Computed values

ordered AlTe0.5Se0.25S0.25 [No. 157] was studied in PBE+D3(BJ), where its ΔEf equals -0.48 eV/atom.
Within DFT (PBEsol), ordered Cd0.5Zn0.5O [No. 160] (in the MgZnO2 lattice) is found to have a softest optical mode frequency at q = 0 (negative if unstable) of -44.66 cm-1.
ordered ZnS0.875Se0.125 [No. 6] (uniaxially strained by +1.5% along [010]) was studied in HSE06@PBE, where its theoretical min. direct gap equals 2.910 eV.
CoPtGeSi [No. 6] (biaxially strained by +3% in the (100) plane, cell otherwise fixed) was studied in DFT (PBE), where its theoretical VBM–CBM gap equals 0.00 eV.
tetradymite-type Sb2SeTe2 [R-3m] was studied in DFT (LDA) (remark: without LO-TO splitting), where its highest-frequency Γ mode without LO–TO splitting equals 180 cm-1. In experiments on it, the highest zone-centre phonon is 168 cm⁻¹ (rhombohedral tetradymite-type, 300 K, polarised micro-Raman).
Within DFT (PBEsol), ZrSiC2 [No. 156] (remark: doubtful: the cell is unstable against strain in DFT) is found to have a single-crystal elastic constant C11 of 278.6 GPa, a single-crystal elastic constant C12 of 101.7 GPa, a single-crystal elastic constant C13 of 105.1 GPa, a single-crystal elastic constant C33 of 332.3 GPa and a single-crystal elastic constant C44 of -28.70 GPa.
tungsten was studied in revPBE, where its volume per atom equals 16.3 Å³ per atom. Experiment gives it a volume of 15.85 Å³/atom (298 K, diffraction).
Within DFT (PBE), intermetallic YFe3 [No. 166] (-1.6% (0001) biaxial strain) is found to have a D(E) averaged from about 0.4 eV below to about 0.4 eV above EF of 1.021 states/eV per atom, a spin polarization ratio near the Fermi energy of -15.86 %, a maximum site-projected spin moment of 2.193 μB, a strain energy Es of 4.934 meV per atom and a mean in-plane stress (negative in compression) of -3.230 GPa. In experiments on unstrained YFe3 (R-3m), the ordered moment is 1.77 μB (polycrystal, for Fe, 2 K, mean over Fe sites).
Within DFT (LDA), cubic barium titanate [No. 221] (at p = 2 GPa) (remark: doubtful) is found to have a hole effective mass mh* harmonically averaged over directions of 1.077 mₑ.
ZnTa2O6 [P42/mnm] was studied in DFT (r2SCAN) (remark: doubtful: the result may have an error that comes from the set-up or the analysis), where its electron effective mass equals 1.45 mₑ.
A 2D sheet of tin monoxide (ε = +4.8% along the shortest lattice translation, zero transverse strain) was studied in HSEsol, where its E_vac − E_VBM equals 5.93 eV.
Ga6NP3Sb2 [No. 156] was studied in DFT (PBE), where its ΔEf equals -0.12 eV/atom.
Within DFT (PBE), CaCu3Ti4O12 [Im-3] (+0.75% biaxial strain in the (001) plane) is found to have a volume per atom of 10.5 Å³ per atom. Experiment gives unstrained CaCu3Ti4O12 (Im-3) a volume of 10.15 Å³/atom (diffraction).
Within DFT (PBEsol), InBi [F-43m] is found to have a polycrystalline shear modulus in the Voigt-Reuss-Hill approximation of 13.98 GPa and a Hill Young's modulus EH of 37.10 GPa.
Cd8S4Se3Te [Pm] was studied in DFT (PBE), where its a equals 7.480 Å, its b lattice parameter equals 4.322 Å, its unit-cell edge length c equals 14.35 Å, its ρ equals 5.060 g/cc, its ⟨dNN⟩ equals 2.610 Å and its β angle of the conventional unit cell equals 100.1 deg.
Within WC, CsPbClBr2 [P4/mmm] is found to have a ΔEf of -1.58 eV/atom.